Computed values

[r2SCAN+rVV10] nickeline (NiAs) in P63/mmc: electronic density of states near the Fermi level (within about 0.2 eV) = 0.525 states/eV per atom, mean Fermi velocity ⟨vF⟩ = 5.771 10⁵ m/s
[PET-OMAD-S (machine-learned potential)] Hf3TiC2N2 in P4mm, (110) surface, 9.1 Å film: specific surface energy = 1.55 J/m²
[LDA] CdI2-type platinum diselenide, two-dimensional crystal, 3 layers thick: computed band gap = 0.00 eV [measured: PtSe2 (1T bilayer, P-3m1): band gap = 0.62 eV (few layers, film, 2 layers, scanning tunneling spectroscopy)]
[PBEsol] CoAl2 in P-3m1, (11-20) surface, 6.9 Å film: magnetization M = 0.27 Bohr magnetons per atom
[r2SCAN] rutile vanadium dioxide: electronic density of states near the Fermi level (within about 0.4 eV) = 0.447 states/eV per atom, spin polarisation in the vicinity of the Fermi level = 99.21 %, largest on-site spin moment = 0.878 μB
[PBE] NaK2Cl3 in P-3m1, (11-20)-oriented surface, t_film = 4.3 Å: mean NN distance = 2.834 Å, vertical distance between the film's topmost and bottommost nuclei = 2.128 Å, shortest interatomic distance d_min = 2.666 Å
[PBE] Al4ScYN6 in Cm: hole eff. mass (directional harmonic avg.) = 0.484 m_e, mixing enthalpy with respect to C2/m YSc5N6 and C2/m YAl5N6 = 66.33 meV atom⁻¹
[rev-vdW-DF2] Fe2AsI in P4mm, two-dimensional crystal, 2 layers thick: electronic density of states near the Fermi level (within about 0.2 eV) = 0.673 states/eV per atom, spin polarisation in the vicinity of the Fermi level = 7.49 %, largest on-site spin moment = 2.358 μB
[PBE] La2Na2Sb2O in Imm2, (100)-oriented surface, t_film = 7.0 Å: specific surface energy = 0.58 J/m²
[PET-OMAD-S (machine-learned potential)] BAlAsSb in Pmm2, neutral Sb-on-As antisite, 32-atom cell, from the pure elements: defect formation enthalpy ΔHf = 0.59 eV
[r2SCAN+D3(BJ)] Ga2TeSe in P6_3mc: cell volume per atom = 27.5 Å³ per atom
[LDA] AlRu2Mo in Fm-3m: electronic density of states near the Fermi level (within about 0.4 eV) = 0.760 states/eV per atom